- spodumene (LiAlSi₂O₆): SCAN theoretical direct gap Eg^dir 6.57 eV
- Li₂WO₃(TeO₃) (P2₁/c), geometry: r2SCAN: PBE0 theoretical direct gap Eg^dir 5.67 eV
- Tl₃CuNb₂Se₁₂ (P2₁/c): DFT (LDA) theoretical direct gap Eg^dir 0.84 eV
- Bi₄GeTe₇ (P-3m1), cell and ions relaxed in r2SCAN+rVV10: G0W0 from r2SCAN theoretical direct gap Eg^dir 1.01 eV [observed: band gap 0.17 eV (layered, alternating Bi2Te3 quintuple and GeBi2Te4 septuple layers, PbBi4Te7 type, single crystal, 23 K, ARPES)]
- CuHg(SeO₃)₂ (P2₁/c): SCAN theoretical direct gap Eg^dir 2.13 eV
- Mn3O4 (I41/amd), on the r2SCAN+U structure: CAM-B3LYP theoretical direct gap Eg^dir 6.04 eV
- Cs₂Sb (Pnma): rev-vdW-DF2 theoretical direct gap Eg^dir 0.37 eV
- rocksalt YbS (Fm-3m): HSEsol theoretical direct gap Eg^dir 1.00 eV
- LiZnN (F-43m): HSE06+D3 theoretical direct gap Eg^dir 2.15 eV [observed: band gap 1.98 eV (photoacoustic spectroscopy)]
- Pb₅S₂I₆ (C2/m): DFT-HSE06 theoretical direct gap Eg^dir 2.55 eV [observed: band gap 1.73 eV (diffuse reflectance)]
- K₄Ge(P₂S₆)₂ (C2/c): optB88-vdW theoretical direct gap Eg^dir 1.91 eV
- NaBrO₃ (P2₁3): HSE06+D3 theoretical direct gap Eg^dir 6.53 eV
- Eu₃Fe₅O₁₂ (Ia-3d): r2SCANh theoretical direct gap Eg^dir 1.79 eV
- SbTeI (C2/m), on the r2SCAN+rVV10 structure: QSGW with the vertex theoretical direct gap Eg^dir 1.84 eV
- zinc-blende CdS (F-43m): HSEsol theoretical direct gap Eg^dir 2.03 eV [observed: band gap 2.42 eV (sphalerite, 298 K)]
- Ba2NiWO6 (Fm-3m): DFT-HSE06 theoretical direct gap Eg^dir 4.72 eV [observed: band gap 3.2 eV (powder, UV-visible diffuse reflectance)]